Calculated properties

When LaRuIn₂ (#63) is calculated with r2SCAN, the formation energy is -0.52 eV per atom.

When SbTe₂ (#164) is calculated with r²SCAN+D4, the formation energy is -0.04 eV per atom.

We ran r2SCAN on Ca₄Ir₆O₁₉ (#197) (remark: the crystal is unstable) and found that its energy to give off O2 is -2.02 eV per molecule.

When Ba₂CdP₂ (#36) is calculated with r2SCAN, the bulk modulus is 41 GPa.

We ran r²SCAN, of the electrons alone, at long wavelengths on inverse spinel MgIn₂O₄ (#74) and found that its birefringence is 0.031 and its refractive index is 1.997.

When U3Ni3Sn4 (I-43d) is measured, the volume is 20.44 Å³/atom (diffraction). When U₃Ni₃Sn₄ (#220) is calculated with r2SCAN, the volume is 21.0 Å³ per atom.

When GdNi(0 1 0) surface (#63) is calculated with r2SCAN, the surface energy is 0.87 J/m².

We ran r2SCAN on Hf3Ni2Si3 (Cmcm) and found that its formation energy is -0.90 eV per atom.

When W₃Ge₄(1 1 0) surface (#139) is calculated with r2SCAN, the surface energy is 1.78 J/m².

When sinoite (Si₂ON₂) is calculated with the study of doping limits (r²SCAN, against HSE06's band edges), the n-type doping limit below the conduction-band bottom is 1.34 eV and the p-type doping limit above the valence-band top is 1.36 eV.

Experimentally, Cu2ZnGeS4 (Pmn21) has a density of 4.35 g/cm³ (orthorhombic wurtz-stannite, calculated from X-ray cell). When wurtzite-stannite Cu₂ZnGeS₄ (#31) is calculated with r²SCAN+rVV10, the density is 4.46 g/cm³, the energy above competing phases is 6 meV/atom and the cohesive energy is 3.84 eV/atom.

We ran DD-r²SCANH with spin-orbit coupling on Li₂SrSnSe₄ (#121) and found that its excess of the least direct gap over the band gap by DD-r2SCANH is 0.00 eV.

When BaLa₂ZnS₅ (#140) is calculated with G0W0 with spin-orbit coupling, the theoretical band gap is 2.63 eV.

When Ag₅Al₄(1 1̄ 0) surface (#2) is calculated with r2SCAN, the work function is 4.35 eV.

We ran r2SCAN on EuOs₂P₂ (#139) and found that its share of the equilibrium shape on {001} is 18.7 %.

We ran the study of a defect (r²SCAN+rVV10, against HSE06's band edges) on a copper interstitial defect in InSiTe₃ (#162) and found that its defect's formation energy in mid-gap, under the growth that favours it is 0.59 eV and its interstitial's formation energy in mid-gap, from its element is 0.51 eV.

When ErHgIn₂ (#123) is calculated with r²SCAN+rVV10, the mean surface energy of the equilibrium shape is 1.13 J/m², the flatness of the equilibrium shape is 1, the elongation of the equilibrium shape is 1.01, the sphericity of the equilibrium shape is 0.97 and the formation energy of a 5 nm particle is -0.300 eV per atom.

We ran r2SCAN on Li₂HfTeO₆ (#146) and found that its volume is 10.6 Å³ per atom.

We ran r²SCAN+rVV10 on (NH₄)₂NaInF₆ (#225) and found that its theoretical band gap is 6.22 eV.

We ran r²SCANh on Zn₁₁SnMo₁₂O₄₈ (#5) and found that its volume is 10.9 Å³ per atom.

We ran r2SCAN on the (110) surface of AcIr2Zn4 (P42/mnm) and found that its surface energy is 1.19 J/m².

When Fe₃Zn₅ (#65) (double counting: fixed, kelvin: 600) is calculated with r²SCAN+DMFT at 600 K with a fixed double counting, the magnetic ions' share of the states at the poorer edge of the gap by DMFT, taken as 0 if there is no gap or a wide band sets it is 0.00 %.

We ran r2SCAN on Zr₆Co₂N (#12) and found that its density is 6.98 g/cm³, its energy above competing phases is 21 meV/atom, its cohesive energy is 5.96 eV/atom and its states at Fermi level is 0.76 per eV per atom.

When ordered Sc₂Se₀.₅S₂.₅ (#12) (element: S) is calculated with r²SCAN, initial state alone, the mean initial-state estimate of the S 2p3/2 binding energy is 159.60 eV and the range of the initial-state estimates of S 2p3/2 over the sites is 0.99 eV.

We ran a search for surface states (r²SCAN) on Ag₃NSeO₃ (#161) and found that its theoretical semilocal surface band gap is 1.05 eV.

When Ti₄NiBi₂ (#140) is calculated with r2SCAN, the elongation of the equilibrium shape is 1.62, the flatness of the equilibrium shape is 1, the share of the equilibrium shape on its main form of face is 68 %, the mean surface energy of the equilibrium shape is 0.99 J/m² and the formation energy of a 5 nm particle is -0.171 eV per atom.

We ran r2SCAN on the (001) surface of Lu3Ir3Ga8 (Immm) and found that its surface energy is 1.19 J/m².

As measured, MgSO4·H2O (C2/c) has a bulk modulus of 48.1 GPa (high-pressure XRD). We ran HSE06 on kieserite (MgSO₄·H₂O) and found that its bulk modulus in HSE06 is 54 GPa, its shear modulus in HSE06 is 34 GPa and its Young's modulus in HSE06 is 83 GPa.

When the (001) surface of MoIr2 (Cmcm) (slab: large) is calculated with r2SCAN, the adsorption energy of H2O by r2SCAN is -0.90 eV, the adsorption energy of NH3 by r2SCAN is -1.32 eV and the adsorption energy of H2O less that of NH3 by r2SCAN is 0.421 eV.

When Ba₂₄Ge₇O₃₆(NO₄) (#119) is calculated with r2SCAN (remark: the magnetic order is undecided), the largest atomic moment is 0.15 μB and the magnetisation is 0.01 T.

When Pt₃₁RhS₃₂ (#71) is calculated with r2SCAN, the largest atomic moment is 0.57 μB, the magnetisation is 0.00 T and the lead of parallel spins over the best other order is -4 meV per magnetic atom.

We ran r²SCAN+rVV10 on Sc₅Ge₂Se₂ (#64) and found that its elongation of the equilibrium shape is 1, its flatness of the equilibrium shape is 1.584, its share of the equilibrium shape on its main form of face is 37 %, its mean surface energy of the equilibrium shape is 1.11 J/m², its formation energy of a 5 nm particle is -1.125 eV per atom and its sphericity of the equilibrium shape is 0.90.